| Compound | Symmetry | Case | Theory | Remark | Cell volume per atom [Å³/atom] | expt. |
|---|---|---|---|---|---|---|
| Mn4MoTi3 | #69 | - | SevenNet-0 (machine-learned potential) | - | 13.3 | - |
| C6H18SSi2 | C2/c | at 4 GPa | r²SCAN+rVV10 | - | 7.8 | C6H18SSi2 (C2/c) at ambient pressure: volume = 10.43 Å³/atom (100 K, diffraction) |
| moganite (SiO2) | - | uniaxially strained by +1.5% along [100] | BKS (force field) | - | 12.2 | unstrained SiO2 (C2/c): volume = 12.67 Å³/atom (298 K, diffraction) |
| AgScPt2Ga2 | P-3m1 | - | r2SCAN | - | 16.5 | - |
| Ga3In5Te4Se4 | #156 | -1.5% (0001) biaxial strain | r²SCAN+D3(BJ) | - | 30.0 | - |
| Ni7Mo | #187 | - | EAM (force field) | - | 11.5 | - |
| NaK2GeOF5 | #107 | +1.5% (110) biaxial strain | r2SCAN | - | 14.1 | - |
| TiAg3 | P4/nmm | - | PBEsol | - | 16.6 | - |
| AlPt2Mn | #65 | - | PBEsol | not the ground state | 14.2 | - |
| Ni4Ca4Si3Ge | #146 | +1.5% (0001) biaxial strain | SevenNet-0 (machine-learned potential) | - | 19.9 | - |
| K2UF6 | P-62m | - | r2SCAN | - | 15.3 | volume = 15.49 Å³/atom (diffraction) |
| HfZrSi | #139 | - | SCAN | - | 18.9 | - |
| InKPo | #11 | - | PET-MAD-S 1.6 (machine-learned potential) | - | 38.8 | - |
| V3PdCu | I4mm | - | PBEsol | - | 12.9 | - |
| GeSn2S4Se2 | #12 | - | rev-vdW-DF2 | - | 23.2 | - |
| CuCoCa2O4 | #71 | Immm ordered phase, 100% dissimilar pairs | CHGNet 0.3.0 (machine-learned potential) | - | 12.5 | - |
| Ag4TeO5 | #87 | - | PBEsol | - | 13.4 | - |
| TaOsAgO6 | P312 | -1% biaxial strain in the (0001) plane | PET-OMat-S (machine-learned potential) | - | 13.1 | - |
| PbGe3Si14C2 | #6 | -1% (100) biaxial strain | N12 | - | 18.5 | - |
| LaLuSbBi | #160 | - | PBEsol | - | 31.0 | - |
| NaHgSe | C2/m | +2% uniaxial strain along [001] | MACE-MPA-0 (machine-learned potential) | doubtful: it relaxed to a cell whose proportions differ from the given one's by over 8% | 32.6 | - |
| Zn2Pb3STe4 | #160 | at a pressure of 6 GPa | r2SCAN | - | 25.8 | - |
| Al10NiCo3Ti2 | #38 | - | HSE06 | - | 13.5 | - |
| VTaNb2Ge4Sb4 | #107 | - | r2SCAN | - | 18.7 | - |